Computed values

- Pb4MgSe2S3 [Imm2, orthorhombic]: PBEsol heat of formation -0.68 eV per atom
- intermetallic Al3Zr [P4/mmm, tetragonal]: PET-OMat-S (machine-learned potential) heat of formation -0.18 eV per atom [experiment: Al3Zr (I4/mmm): formation enthalpy -196 kJ/mol (Knudsen effusion)]
- zirconium niobium tungsten nitride (ZrNbWN3) [P-3m1, trigonal]: PBEsol heat of formation -1.09 eV per atom
- rhodium nickel silicide (RhNiSi4) [R-3m, rhombohedral]: r2SCAN heat of formation -0.43 eV per atom
- AuAgIn [P4/nmm]: r2SCAN+SOC heat of formation -0.11 eV per atom
- Y4AsP2Se [P2/m, monoclinic]: BEEF-vdW heat of formation -1.72 eV per atom
- Ga4AgCuAs2Te4 [C222, orthorhombic]: PET-OMat-S (machine-learned potential) heat of formation -0.28 eV per atom
- ZrRuCoAl [F-43m]: RPA@PBEsol (remark: doubtful: it includes the strain energy of another functional's geometry) heat of formation -0.61 eV per atom